Simulation summary

Task: estimate the HSE06 hybrid DFT result for La3Ga5SnO14 (P321).
Answer: V/N 13 A^3/atom
Experiment gives it a volume of 13.19 Å³/atom (diffraction).

Q: What does r2SCAN meta-GGA give for La27Ir17Au (P1)?
A: The ΔHf is -0.7 eV/atom.

Task: estimate the HSEsol result for TlBi3O4Cl2 (P4/mmm).
Answer: computed VBM–CBM gap 1.9 eV

Task: estimate the r2SCAN+rVV10 result for PbGa2I6 (R3).
Answer: G-modulus 6 GPa and Young's modulus (Y) 16 GPa

Task: estimate the r2SCAN meta-GGA result for the (120) face of Ni2GaGe3 (C2221) (no spin).
Answer: vacuum work function 4.7 eV

Q: What does r2SCAN+rVV10 give for CuIn3Se5 (P1)?
A: The bulk elastic modulus is 38 GPa.

Task: estimate the r2SCAN meta-GGA result for Zr54Os17 (Immm).
Answer: G-modulus 33 GPa and Young's modulus (Y) 91 GPa

Q: What does r2SCAN meta-GGA give for Hf3AlN (Cmcm) (face: (0 1 0))?
A: The surface energy of the most stable (010) termination is 2.23 J m⁻².

Task: estimate the HSE06 hybrid DFT result for BaCa7Ti8O24 (I-4m2).
Answer: V/N 11 A^3/atom

Q: What does the study of a defect (r2SCAN, against HSE06's band edges) give for scandium-site cobalt in YSc3O6 (Ia-3)?
A: The ΔEf of the defect at midgap under optimal growth conditions for its formation is 0.72 eV.

Q: What does r2SCAN meta-GGA give for cubic Laves phase ZrZn2?
A: The maximum on-site magnetic moment is 0.70 Bohr magnetons, the magnetization is 0.26 T, the absolute spin polarisation at the Fermi level is 12 % and the magnetic energy difference ΔE = E_other − EFM (lowest-energy other order) is 51 meV per magnetic atom.
Experiment gives it a saturation magnetisation of 0.04 T.

Q: What does r2SCAN, against HSE06's band edges give for an interstitial phosphorus atom in YAl2N3 (Cmc21)?
A: The donor level below the CBM is 1.12 eV, the EA − EV is 2.27 eV and the min(ET − EV, EC − ET) for the deepest defect level is 1.54 eV.